Simulation summary

Calculations on Gd2Pd6In in P-3m1 with r2SCAN+SOC yield a calculated bandgap of 0.00 eV.
Calculations on Cu2In3Sn2 in C2/m with PBEsol yield a near-Fermi-level density of states (DOS, window half-width ≈ 0.2 eV) of 0.418 states/eV per atom, a Hill shear modulus of 12.50 GPa, an aggregate Young's modulus Y (VRH) of 35.21 GPa, a VRH Poisson's ratio of 0.408, a polycrystalline P-wave velocity of 3.187 km/s and a polycrystalline shear wave velocity of 1.255 km/s.
With HSE12, we obtain for Ti4CoAg3 in No. 123 an atomic volume of 16.5 Å³ per atom.
Calculations on LaY3Ge2Mo2O16 in C2 with r²SCAN (remark: doubtful) yield a CBM effective mass of 2.37 m0.
Calculations on NbMoO5 in No. 129 with SCAN yield a near-Fermi-level density of states (DOS, window half-width ≈ 0.4 eV) of 0.315 states/eV per atom.
Calculations on Co2Pt4AuPd in No. 99 with PET-OMat-S (machine-learned potential) yield a compression modulus of 188 GPa.
With HSE06, we obtain for K2Pb2AsP in No. 160 a calculated bandgap of 0.70 eV.
With PBEsol, we obtain for KBrCl6 in No. 12 (sheared by +1.5% between the [100] and [010] axes) (remark: doubtful: it relaxed to a cell whose proportions differ from the given one's by over 8%) a strain energy of 0.061 meV/atom and a shear stress component of 0.050 GPa.
Calculations on SrLa2SnO6 in No. 146 (+2% equibiaxial strain in (0001)) with PBEsol yield an atomic volume of 15.8 Å³ per atom.
Calculations on Y4Ir7Pb6 in Im-3m (+0.5% uniaxial strain along [001]) with r2SCAN+SOC yield a near-Fermi-level density of states (DOS, window half-width ≈ 0.4 eV) of 0.399 states/eV per atom.
With PET-MAD-S 1.6 (machine-learned potential), we obtain for Li2RaSiSe4 in No. 121 (using the Li2RaGeSe4 cell parameters) a Hill shear modulus of 15.40 GPa, an aggregate Young's modulus Y (VRH) of 39.65 GPa, a single-crystal elastic constant C11 of 49.72 GPa, a single-crystal elastic constant C12 of 23.86 GPa, a single-crystal elastic constant C13 of 23.54 GPa and a single-crystal elastic constant C33 of 39.95 GPa.
With GW (G₀W₀@HSE06), we obtain for Ca3YNP2 in No. 71 (uniaxially strained by +1.5% along [001]) a calculated bandgap of 1.72 eV.
With HSE06, we obtain for Ga5P4As in R-3m a calculated bandgap of 0.00 eV. Experimentally, Ga5P4As (alloy, F-43m) has a band gap of 2.2 eV (300 K).
Calculations on TaPt3 in No. 221 with LDA yield a single-crystal elastic constant C44 of 92.18 GPa, a VRH Poisson's ratio of 0.370, a polycrystalline P-wave velocity of 4.534 km/s, a polycrystalline shear wave velocity of 2.059 km/s and a Debye temperature derived from elastic moduli of 279.8 K.
Calculations on In2Al5As6P in No. 160 with WC yield a hole effective mass (harmonic mean over directions) of 0.247 m0.
With PET-OMat-S (machine-learned potential), we obtain for InGaAl3Sb5 in No. 160 (+1.5% equibiaxial strain in (0001)) an atomic volume of 32.1 Å³ per atom.
Calculations on carbon dioxide in No. 136 with rVV10 (remark: without LO-TO splitting) yield a highest phonon wavenumber at q = 0 (without LO–TO splitting) of 2274 cm⁻¹. As measured, CO2 (alpha-CO2 (cubic), Pa-3) has a highest zone-centre phonon of 2344 cm⁻¹ (film, 65 K, infrared transmission spectroscopy).
With WC, we obtain for Fe5Sn in No. 164 (-4.5% equibiaxial strain in (0001)) a net magnetization of 1.75 μB/atom.
With PET-MAD-S 1.6 (machine-learned potential), we obtain for BaAg2GeSe4 in No. 121 an atomic volume of 27.0 Å³ per atom. In experiments on BaAg2GeSe4 (I222), the volume is 26.44 Å³/atom (diffraction).
Calculations on Fe2S2ClI in No. 25 with rev-vdW-DF2 yield a near-Fermi-level density of states (DOS, window half-width ≈ 0.2 eV) of 1.406 states/eV per atom, a spin polarization ratio near the Fermi energy of -86.68 % and a maximum atom-resolved spin moment of 0.886 μB.
With LDA, we obtain for tetragonal Mo2B in I4/mcm a calculated bandgap of 0.00 eV. As measured, Mo2B (I4/mcm) has a band gap of 0 eV (a metal, no gap).
With HSE06, we obtain for CoCu2Ti4 in No. 166 an atomic volume of 15.0 Å³ per atom.
Calculations on SnHg4SeTe4 in No. 44 with r²SCAN yield an atomic volume of 36.1 Å³ per atom.
Calculations on a sheet of PbFI (uniaxially strained in-plane by +1%, normal to a shortest lattice vector) with LDA yield a strain energy of 0.428 meV/atom and a 2D uniaxial stress σ (positive in tension) of 0.482 N/m.